DFT results

We ran PBEsol on monoclinic LaAcK2S4 (space group P2/m, monoclinic) (remark: without LO-TO splitting) and found that its ω_max(Γ) is 251 cm^-1.

We ran HSE06 on rhombohedral Pb3CdSe3Te (space group R3m, rhombohedral) and found that its cell length a is 10.20 Å, its c-axis length is 8.740 Å, its crystallographic density Dx is 6.945 g/cm^3 and its average distance from each atom to its closest neighbor is 2.746 Å.

We ran PBEsol+DMFT on Ti6Ga2O (space group Fm-3m) and found that its largest local d moment surviving at long times in the paramagnet is 0.115 μB and its largest instantaneous d-shell magnetic moment is 1.641 μB.

When cubic Cd7MgC4 (space group P-43m, cubic) is calculated with r²SCAN, the ΔEf is 0.9 eV/atom.

When Mg5SSe4 (space group Immm) is calculated with r²SCAN, the static dielectric constant ε0 is 17.

We ran AM05 on hexagonal BeLiAs (space group P63mc, hexagonal) and found that its ΔEf is -0.4 eV/atom.

When ZrSe2 (space group R-3m) (at 1 GPa) is calculated with r2SCAN+rVV10, the volume is 26 Å³ per atom.

When monoclinic Cd2ZnC3N6 (space group C2/m, monoclinic) (+1% biaxial strain in the (010) plane) is calculated with r²SCAN, the static dielectric constant ε0 is 15.

We ran LDA on trigonal Nb2TaZrN4 (space group P3m1, trigonal) and found that its average DOS within approximately ±0.2 eV of the Fermi level is 0.208 states/eV per atom.

We ran r2SCAN+D3(BJ) on trigonal RhAg2O2F (space group P-3m1, trigonal) and found that its ΔEf is -0.8 eV/atom.

We ran MS-PBEl on hcp Ru (space group P63/mmc, hexagonal) (-1% uniaxial strain along [1-100]) and found that its volume is 13 Å³ per atom. In experiments on unstrained Ru (P63/mmc), the volume is 13.57 Å³/atom (diffraction).

When wolframite-type MoNiO4 (space group P2/c, monoclinic) (+2.4% uniaxial strain along [100], other dimensions held) is calculated with PBEsol+DMFT (remark: not the ground state), the largest local d moment surviving at long times in the paramagnet is 1.848 μB and the largest instantaneous d-shell magnetic moment is 1.895 μB.